At the LDA level, ZrTe2 in P-3m1 (+1% biaxial strain in the (0001) plane) shows an atomic volume of 29 A^3/atom. According to SevenNet-0 (machine-learned potential), Zn$_6$SnPbO$_2$ in Fm$\bar{3}$m (remark: without LO-TO splitting) has a maximum zone-center phonon frequency (no LO-TO splitting) of 183 1/cm. At the r2SCAN+rVV10 level, Mg$_2$SnGeO$_6$ in R3 (+2% uniaxial strain along [11-20]) shows a theoretical minimum direct band gap of 3.615 eV. At the PBE level, HfZrO4 in P-4m2 (+3.38% shear strain between [110] and [001]) shows an E$_{strain}$ of 0.120 meV atom⁻¹ and a shear component of the stress tensor of 0.167 GPa. At the r2SCAN level, rhombohedral YOF (started as R-3m) shows a formation energy per atom of -4.3 eV atom⁻¹. Experimentally, YOF (R-3m) has a formation enthalpy of -4.266 eV/atom (powder, 298 K, oxide melt drop solution calorimetry). At the MACE-MPA-0 (machine-learned potential) level, Cd$_2$HgS$_2$Se in P3m1 shows a formation energy per atom of -0.5 eV atom⁻¹. According to HSE06@PBE, a two-dimensional structure of Hf$_2$ZrS$_2$Se$_4$ has a theoretical band gap E$_g$ of 1.7 eV. According to HSE06@PBE, ordered Cs$_{0.5}$Li$_{0.5}$I in P$\bar{3}$m1 has a theoretical minimum direct band gap of 4.377 eV. At the r2SCAN level, RuCo in R$\bar{3}$m (remark: not the ground state) shows a magnetic moment of 1.1 μB/atom. According to r2SCAN+D3(BJ), CO$_2$ in C2 has a theoretical band gap E$_g$ of 8.3 eV. According to EAM (force field), gamma-TiCu (-1.6% uniaxial strain along [100]) has an E$_{strain}$ of 0.182 meV atom⁻¹ and a σ (uniaxial, tension positive) of -0.300 GPa. At the WC level, Cd$_5$Zn$_2$O$_7$ in C2/m shows a N(E) within ~0.4 eV of E$_F$ of 0.264 states/eV per atom. According to PET-OMat-S (machine-learned potential), FeAu7 in I4/mmm (+1% uniaxial strain along [110]) has an atomic volume of 17 A^3/atom. At the MACE-MPA-0 (machine-learned potential) level, GeSi2O6 in C222 (+1.6% uniaxial strain along [100], other dimensions held) shows an E$_{strain}$ of 2.260 meV atom⁻¹ and a σ (uniaxial, tension positive) of 3.035 GPa. According to r2SCAN, galaxite (MnAl$_2$O$_4$) (-0.8% biaxial strain in the (001) plane) has an atomic volume of 10 A^3/atom. At the PBEsol level, Ni$_7$Ru in Fm$\bar{3}$m (remark: doubtful) shows a N(E) within ~0.2 eV of E$_F$ of 1.785 states/eV per atom. According to PBE, Cu in I4/mmm (at 9 GPa) has a theoretical band gap E$_g$ of 0.0 eV. Experiment gives Cu (Fm-3m) at ambient pressure a band gap of 0 eV (a metal, no gap). According to SevenNet-l3i5 (machine-learned potential), PbCu$_2$O$_2$ in I4$_1$/amd has a formation energy per atom of -0.6 eV atom⁻¹. At the r2SCAN level, Ca3Cu2O4Cl2 in I4/mmm shows an atomic volume of 14 A^3/atom. According to PBEsol, AgInSn in P3m1 has a formation energy per atom of 0.0 eV atom⁻¹. According to r2SCAN+D3(BJ), TaTiS$_2$Te$_2$ in P$\bar{6}$m2 has a density of 6.661 g/cc, an average nearest-neighbor distance ⟨d$_{NN}$⟩ of 2.621 Å, a unit-cell parameter a of 3.454 Å, a lattice constant c of 13.22 Å and a mean bond length between the Ti site and its 6 nearest neighbours of 2.741 Å. According to rev-vdW-DF2, AlB$_2$N$_3$ in Cm (+3.6% shear strain between [010] and [100]) has an E$_{strain}$ of 1.966 meV atom⁻¹ and a shear component of the stress tensor of 2.001 GPa. At the PBEsol level, Ba$_2$TiOF$_6$ in Cc (+3% uniaxial strain along [010]) shows a distance from Ti to its farthest first-shell neighbor of 2.037 Å and an average transverse strain of -0.971 %. At the SevenNet-0 (machine-learned potential) level, Cd1 O3 S1 in P2_1/m (remark: doubtful: it relaxed to a cell whose proportions differ from the given one's by over 8%) shows a formation energy per atom of -1.2 eV atom⁻¹.